Computed values

- Bi2O2S (I4/mmm): PET-OMat-S (machine-learned potential) average volume per atom 18 Å³/atom
- intermetallic Zr₂FePt₃ (No. 166): PBEsol average volume per atom 16 Å³/atom
- hexagonal tungsten disilicide (No. 180): MACE-MPA-0 (machine-learned potential) average volume per atom 13 Å³/atom [lab value: WSi2 (I4/mmm): volume = 13.48 Å³/atom (diffraction)]
- ZnHgSeTe (R3m): PET-OMAD-S (machine-learned potential) average volume per atom 28 Å³/atom
- lautite (CuAsS) (Pnma), +1.5% biaxial strain in the (001) plane: MACE-MPA-0 (machine-learned potential) average volume per atom 20 Å³/atom [lab value: unstrained CuAsS (Pnma): volume = 19.35 Å³/atom (298 K, diffraction)]
- vanadium disulfide (No. 164): PBE+D3(BJ) average volume per atom 16 Å³/atom
- titanium molybdenum nitride (TiMoN) (No. 5): PET-OMat-S (machine-learned potential) average volume per atom 12 Å³/atom
- rutile germania, at 4.5 GPa: PBE average volume per atom 10 Å³/atom [lab value: GeO2 (P42/mnm) at ambient pressure: volume = 9.26 Å³/atom (diffraction)]
- hexagonal gallium phosphide: PBE average volume per atom 21 Å³/atom [lab value: GaP (F-43m): volume = 20.24 Å³/atom (diffraction)]
- cesium lead zinc bromide (Cs₂PbZnBr₆) (No. 25): PET-OMat-S (machine-learned potential) average volume per atom 39 Å³/atom
- SnBi2Se4 (Cccm): GFN1-xTB (tight binding) average volume per atom 25 Å³/atom
- GeSi₂O₆ (No. 21): PBEsol average volume per atom 15 Å³/atom
- cobalt gold silicide (CoAuSi₂) (No. 31): SevenNet-l3i5 (machine-learned potential) average volume per atom 15 Å³/atom
- In2Ga3AlP6 (Cm): PET-MAD-S 1.6 (machine-learned potential) average volume per atom 22 Å³/atom
- Si₃Sb₄ (No. 176): PBE average volume per atom 33 Å³/atom
- CuAu-type PtNi: AM05 average volume per atom 13 Å³/atom
- intermetallic Hf₄Nb (No. 164), at 0.5 GPa: MACE-MPA-0 (machine-learned potential) average volume per atom 22 Å³/atom
- HfSi₃O₈ (No. 5): SevenNet-0 (machine-learned potential) average volume per atom 19 Å³/atom
- MnP-type NiSi (Pnma), at 3 GPa: PBEsol average volume per atom 12 Å³/atom [lab value: NiSi (Pnma) at ambient pressure: volume = 12.15 Å³/atom (diffraction)]
- indium gallium titanium arsenide (InGaTiAs₃) (No. 156): SevenNet-0 (machine-learned potential) average volume per atom 26 Å³/atom
- intermetallic CoNi (No. 166): EAM (force field) average volume per atom 11 Å³/atom
- Nb₂AlC MAX phase, at 12 GPa: r²SCAN average volume per atom 14 Å³/atom
- B₂AsSb (No. 160): PET-OMat-S (machine-learned potential) average volume per atom 16 Å³/atom
- barium calcium titanium oxide (BaCaTi₂O₆) (No. 107): rigid-ion Morse (force field) (remark: doubtful: it relaxed to a cell whose proportions differ from the given one's by over 8%) average volume per atom 12 Å³/atom